Calculated properties

Compound; Symmetry; Case; Theory; Remark; Result; measured
MgCdTe2; P-4m2; at 1 GPa; HSE06; -; calculated smallest direct gap 2.397 eV; -
Sc2S2Te; Immm; -; GGA-PBEsol; -; lowest optical phonon at the zone centre (negative if imaginary) 48.97 cm⁻¹; -
KAg₂VO₄; I4̄2m, No. 121; -; GGA-PBEsol; -; hole mass (harmonic mean over directions) 0.963 m_e; -
rhombohedral BN; -; at 1 GPa; GFN1-xTB (tight binding); -; volume 8.7 Å³ per atom; BN (F-43m) at ambient pressure: volume 5.91 Å³/atom (diffraction)
infinite-layer SrCuO₂; P4/mmm, No. 123; -; SCAN; -; volume 13.2 Å³ per atom; -
Yb₆LuScO₂; Fm3̄m, No. 225; -; GGA-PBEsol; -; energy of formation -1.07 eV per atom; -
SrPbO₃; R3̄, No. 148; -; LDA; doubtful; hole mass (harmonic mean over directions) 2.105 m_e; -
Hf₂NbIrO₈; Cmm2, No. 35; -; DSH; -; calculated smallest direct gap 2.799 eV; -
Ba2NiGe; R3m; on the lattice of Ba2PdGe; HSE06; -; "density of states within about 0.2 eV of the Fermi level 0.443 states/eV per atom; mean Fermi velocity 3.587 10⁵ m/s"; -
delafossite ScCuO₂; R3̄m, No. 166; -0.8% uniaxial strain along [1-100]; SevenNet-0 (machine-learned potential); -; volume 13.0 Å³ per atom; unstrained ScCuO2 (R-3m): volume 12.75 Å³/atom (diffraction)
NbNi₃; Pmmn, No. 59; +0.8% biaxial strain in the (010) plane; HSE06; -; "density of states within about 0.2 eV of the Fermi level 0.394 states/eV per atom; energy relative to the unstrained cell 1.982 meV/atom; mean in-plane stress, positive in tension 3.374 GPa"; -
HfTiMo₂Si₄; Pm, No. 6; -; PET-MAD-S 1.6 (machine-learned potential); "doubtful: it relaxed to a cell whose proportions differ from the given one's by over 8%; without LO-TO splitting"; top optical phonon 455 cm⁻¹; -
Co₂NbSi₂; I4/mmm, No. 139; +0.8% biaxial strain in the (100) plane; GGA-PBEsol; without LO-TO splitting; top optical phonon 550 cm⁻¹; -
Cd₃ZnS₃Te; P3m1, No. 156; -; LDA; -; bulk modulus 60 GPa; -
Zr₂AuC; R3̄m, No. 166; -; r2SCAN+SOC; -; energy of formation -0.81 eV per atom; -
SrCa₂SnO; P4/mmm, No. 123; -; LDA; -; "elastic constant C44 47.00 GPa; Poisson's ratio (Hill average) 0.188; longitudinal speed of sound in a polycrystal 5.397 km/s; transverse speed of sound in a polycrystal 3.346 km/s; elastic Debye temperature 388.8 K"; -
ScBiS₃; R3c, No. 161; -; HSE06; -; calculated band gap 2.46 eV; -
ScInO₂ClBr; Pmm2, No. 25; -; LDA; -; volume 18.9 Å³ per atom; -
post-perovskite MgGeO3; Cmcm; -1% biaxial strain in the (100) plane; rigid-ion Morse (force field); -; "energy relative to the unstrained cell 2.516 meV/atom; mean in-plane stress, positive in tension -4.367 GPa"; -
BaBi₂O₄; C2/m, No. 12; -1.2% biaxial strain in the (100) plane; r2SCAN+D3(BJ); -; "energy relative to the unstrained cell 1.253 meV/atom; mean in-plane stress, positive in tension -0.912 GPa"; -
IrRh₃; Cmmm, No. 65; -; GGA-PBEsol; -; resistivity at 300 K 5.2 μΩ cm; -
ZrTiGe; P4/nmm, No. 129; -; GGA-PBEsol; -; "density of states within about 0.4 eV of the Fermi level 0.821 states/eV per atom; highest zone-centre vibration of the computed cell 323.7 cm⁻¹"; -
SrRhGa; P4/nmm, No. 129; +0.75% biaxial strain in the (001) plane; LDA; -; "density of states within about 0.2 eV of the Fermi level 0.286 states/eV per atom; energy relative to the unstrained cell 1.113 meV/atom; mean in-plane stress, positive in tension 1.013 GPa"; -
alpha-V2O5; Pmmn; +0.75% shear strain between [010] and [100]; r²SCAN; -; "energy relative to the unstrained cell 0.102 meV/atom; shear stress 0.349 GPa"; -